Computed values

Task: estimate the PBE result for AuBr in I41/amd (at 4 GPa).
Answer: hole effective mass m_h* harmonically averaged over directions 0.315 m_e

Q: What does rigid-ion Morse (force field) give for Zn2SnGeO6 in C2/m (uniaxially strained by -2% along [001])?
A: The elastic strain energy is 3.934 meV per atom and the longitudinal stress in uniaxial tension (+) or compression (−) is -5.595 GPa.

Task: estimate the PBE result for Ti3N2O3 in Cm (+1% biaxial strain in the (010) plane).
Answer: conduction-band effective mass 0.88 m_e

Q: What does PW91 give for BaPbZr2O6 in Pmm2?
A: The mean atomic volume is 15.0 Å3/atom.

Q: What does SevenNet-0 (machine-learned potential) give for Cu2GaAlO4 in P-3m1?
A: The mean atomic volume is 10.8 Å3/atom.

Q: What does PBE give for InAlMgO4 in R3m (+1.5% shear deformation between [11-20] and [0001])?
A: The average distance from each atom to its closest neighbor is 1.960 Å, the minimum distance from In to its nearest neighbors is 2.196 Å and the distance from In to its farthest first-shell neighbor is 2.226 Å.

Q: What does SCAN give for Au2PdNiSi4 in Pm?
A: The mean density of states in a window of roughly ±0.2 eV centred on E_F is 0.341 states/eV per atom.

Task: estimate the MACE-MPA-0 (machine-learned potential) result for TaNbN2 in Imm2.
Answer: bulk modulus K 407 GPa

Q: What does PBE give for ZnNi2O4 spinel (+3.6% biaxial strain parallel to (111))?
A: The mean atomic volume is 10.6 Å3/atom.

Q: What does PBE give for Mo2SSe3 in P-6m2 (remark: doubtful: it includes the strain energy of another functional's geometry)?
A: The total energy with respect to the P3m1-ordered phase is 2.584 meV per atom.

Q: What does PBEsol give for ZrNiSi4 in R-3m?
A: The E_f is -0.49 eV per atom.

Task: estimate the MACE-MPA-0 (machine-learned potential) result for Bi3InO4Se2 in Amm2.
Answer: E_f -1.08 eV per atom

Task: estimate the LDA result for In2AlAsSb2 in Imm2 (-1.5% biaxial strain parallel to (001)).
Answer: softest optical mode frequency at q = 0 (negative if unstable) 36.13 cm-1

Q: What does PBEsol give for TiGeN2O in Cm?
A: The conduction-band effective mass is 1.51 m_e.

Q: What does WC give for L12 Ag3Au (cell parameters taken from Ag3In)?
A: The softest optical mode frequency at q = 0 (negative if unstable) is 94.56 cm-1.

Q: What does GFN1-xTB (tight binding) give for Al5P2As2Sb in R3m?
A: The mean atomic volume is 22.1 Å3/atom.

Task: estimate the PET-OMat-S (machine-learned potential) result for La3Ni2 in R-3.
Answer: C44 6.98 GPa, Poisson's ratio (Voigt–Reuss–Hill average) 0.425, polycrystalline longitudinal sound velocity 2.736 km/s, transverse wave speed c_T in a polycrystalline solid 0.988 km/s and Debye temperature Θ_D from the average sound velocity 113.5 K

Q: What does PBE give for Li2AgNbO4 in P-6m2?
A: The mean atomic volume is 13.4 Å3/atom.

Task: estimate the PBE+D3(BJ) result for FeNbTe3 in P21/m (spins ferromagnetic).
Answer: unit cell dimension a 7.328 Å, unit cell dimension b 3.425 Å, length of lattice vector c 10.03 Å, density ρ 7.436 g/cc, average distance from each atom to its closest neighbor 2.647 Å and conventional unit cell angle β 109.4 degrees

Q: What does PBE+D3(BJ) give for AlGaPAs in Pmc21 (at 0.5 GPa)?
A: The calculated E_g (direct) is 1.357 eV.

Q: What does MACE-MPA-0 (machine-learned potential) give for Sc2AlN3 in I-4m2 (remark: doubtful: it relaxed to a cell whose proportions differ from the given one's by over 8%; without LO-TO splitting)?
A: The maximum zone-center phonon frequency (no LO-TO splitting) is 636 cm-1.

Task: estimate the PBE result for SmPr2Ni4Sn4 in Immm (remark: 4f levels left out).
Answer: calculated gap between occupied and unoccupied bands at the sampled k-points (may overestimate the band gap, reported as 0 below 0.1 eV) 0.00 eV

Q: What does PBE give for Li3SnC2 in Imm2?
A: The calculated E_g (direct) is 0.829 eV.

Task: estimate the PBEsol result for Ga2AlNAs2 in P3m1.
Answer: mean atomic volume 18.3 Å3/atom

Task: estimate the r2SCAN result for WO3 in Pm-3m (+0.5% biaxial strain in the (001) plane) (remark: without LO-TO splitting).
Answer: maximum zone-center phonon frequency (no LO-TO splitting) 586 cm-1

Task: estimate the HSE06@PBE result for HgSO4 in F-43m (at 4 GPa).
Answer: calculated E_g (direct) 4.403 eV

Task: estimate the PBE result for W2MoCrN4 in Cm (+0.75% biaxial strain in the (100) plane) (remark: doubtful).
Answer: distance from Cr to its farthest first-shell neighbor 2.205 Å and lattice strain Δd/d_0 of the (100) planes -0.430 %

Q: What does PBEsol give for H2HgSnO4 in Pmc21 (-1% biaxial strain parallel to (001))?
A: The elastic strain energy is 1.383 meV per atom and the average in-plane stress (σ_xx + σ_yy)/2 (tensile > 0) is -1.745 GPa.

Task: estimate the PBEsol result for In3AlN2Sb2 in Pmm2 (uniaxially strained by -1.6% along [010]).
Answer: mean density of states in a window of roughly ±0.2 eV centred on E_F 0.371 states/eV per atom, elastic strain energy 1.283 meV per atom and longitudinal stress in uniaxial tension (+) or compression (−) -0.964 GPa

Q: What does LDA give for CoNiGeSi in Pmm2?
A: The E_f is -0.38 eV per atom.

Q: What does PBEsol give for Cu?
A: The mean atomic volume is 11.3 Å3/atom.
When it is measured, the volume is 11.81 Å³/atom (diffraction).

Q: What does PBE+D3(BJ) give for beta-Si3N4?
A: The mean electronic dielectric constant ε_∞ is 4.250.
Measurements on Si3N4 (P63/m) find an electronic permittivity of 4.